Computed values

PET-OMat-S (machine-learned potential) gives ScAlBr6 [R-3] a volume per atom of 28.2 Å³ per atom.
PBEsol predicts that InGa2P3(100) surface [I-4m2] (7.9 Å slab) has an average nearest-neighbor distance of 2.371 Å, a slab thickness between the outermost nuclei of 6.498 Å and a minimum atomic pair distance r_min of 2.319 Å.
LDA gives Ge2NI [Pmn21] a harmonic mean of the directional hole effective masses of 0.421 m_e.
PBEsol predicts that MgCdZnHgTe4 [Aem2] has a volume per atom of 32.8 Å³ per atom.
PBE predicts that gallium incorporated on the nickel sublattice (Ga_Ni) (next to 8 Fe and 4 Pt) in Fe4CoPtNi2 [P4/mmm] (on 1 of 8 sublattice sites) has a density of states within about 0.4 eV of the Fermi energy of 0.816 states/eV per atom, a DOS spin polarization near EF of -39.59 %, a net spin magnetization integrated over the cell of 53.7 Bohr magnetons and a largest atomic spin magnetic moment of 2.626 Bohr magnetons.
LDA predicts that CsCl-type HfRu(110) surface (6.8 Å slab) has an E_vac − EF of 4.69 eV.
r²SCAN+D3(BJ) gives PtAu [P4/mmm] an incompressibility of 221 GPa.
HSE06@PBE gives HgZn2SeTe2(100) surface [Imm2] (8.6 Å slab) a calculated lowest direct band-gap energy E_dir of 1.941 eV.
r2SCAN predicts that c-silicon(001) surface (H-capped slab of thickness 4.1 Å) has a conduction band minimum below the vacuum level of 3.33 eV.
PBE gives Fe3Co2Ni [Cmmm] a volume per atom of 11.5 Å³ per atom.
PBE gives HfTiV2O8 [Pm] (remark: doubtful: it includes the strain energy of another functional's geometry) a formation energy from the elements of -2.70 eV per atom.
PBEsol predicts that theta-alumina(110) surface [C2/m] (11.3 Å slab) has an E_surf of 2.36 J/m². Experimentally, Al2O3 (phase not stated) has a mean surface energy of 0.905 J/m² (polycrystal).
PBE+D4 predicts that a nanosheet of β-indium monoselenide (thickness of 2 layers) has a conduction band minimum below the vacuum level of 4.72 eV. When InSe (layered, R3m) is measured, the electron affinity is 4.45 eV (few layers).
PBE+D3 gives selenium incorporated on the sulfur sublattice (Se_S) in α-mercury sulfide (on 1 of 12 sublattice sites) (remark: doubtful: it includes the strain energy of another functional's geometry) a ΔE_sub of 0.10 eV.
PBEsol gives a neutral Li interstitial in Sn5GeSi4 [Cm] (30-atom cell) a density of states within about 0.4 eV of the Fermi energy of 0.243 states/eV per atom.
HSE06@PBE predicts that SnSi2Ge3(010) surface [Imm2] (H-capped slab of thickness 18.0 Å) has a calculated lowest direct band-gap energy E_dir of 1.060 eV.